DFT results

We ran LAK on 1T-HfS₂ ([11̄00]–[0001] shear strain: +2.25%) and found that its calculated direct band gap is 2.345 eV.

In the lab, unstrained SiO2 (phase not stated) shows a band gap of 9.0 eV (indirect). We ran HSE06@PBE on SiO2 in P6222 (+2% biaxial strain in the (0001) plane, other dimensions held) and found that its calculated band gap Eg is 7.17 eV.

We ran DFT-PBEsol on KYSn₂O₆ in Amm2, orthorhombic (at 5 GPa) and found that its CBM effective mass is 0.25 m_0.

We ran HSE06@PBE on Na₅Cl₃Br₂ in Immm, orthorhombic and found that its calculated direct band gap is 5.494 eV.

We ran rev-vdW-DF2 on SnGeC₈ in R3m, rhombohedral and found that its N(E) within ~0.2 eV of EF is 0.164 states/eV per atom.

When TiO₂ in P3₁21, trigonal (-1.5% uniaxial strain parallel to [0001]) is calculated with GFN1-xTB (tight binding), the strain energy Es is 0.530 meV/atom and the uniaxial stress σ (positive in tension) is -0.639 GPa.

We ran DFT-PBE on YLuO₃ in P3m1, trigonal ((0001) in-plane biaxial strain of +1.2%) and found that its volume per atom is 13.4 A^3/atom.

We ran rev-vdW-DF2 on Pb₆C₅Ge in P3m1, trigonal and found that its mass density is 9.112 g/cm3, its mean nearest-neighbor separation is 2.350 Å, its unit cell dimension a is 3.832 Å, its cell parameter along the c axis is 19.71 Å and its avg. 1NN shell distance (Pb site) is 2.331 Å.

When InAl2N3 in Cmc21 (on the lattice of YAl2N3) is calculated with DFT-PBEsol, the CBM effective mass is 0.23 m_0.

When unstrained NaCl (Fm-3m) is measured, the volume is 22.43 Å³/atom (298 K, diffraction). When rock-salt NaCl (+1.5% uniaxial strain parallel to [111]) is calculated with PET-OMat-S (machine-learned potential), the volume per atom is 23.3 A^3/atom.

We ran MACE-MPA-0 (machine-learned potential) on MgGeO₂ in P4/nmm, tetragonal (remark: doubtful: it includes the strain energy of another functional's geometry) and found that its enthalpy of formation is -1.82 eV atom⁻¹.

When Bi₂FeAlO₆ in R3, rhombohedral is calculated with SCAN, the largest local magnetic moment (spin contribution) is 4.068 μB.

When Sr₂TiZrO₆ in P4/mmm, tetragonal is calculated with DFT-HSE06, the calculated band gap Eg is 3.78 eV.

We ran DFT (LDA) on HfZrSnS₆ in P3m1, trigonal ((0001) in-plane biaxial strain of -1%) and found that its calculated direct band gap is 1.339 eV.

When CdZnTe₂ in P3m1, trigonal is calculated with DFT-PBEsol, the volume per atom is 30.7 A^3/atom.

When antifluorite Na₂S in Fm3̄m, cubic ((001) in-plane biaxial strain of -0.5%) is calculated with DFT (LDA), the calculated band gap Eg is 2.24 eV.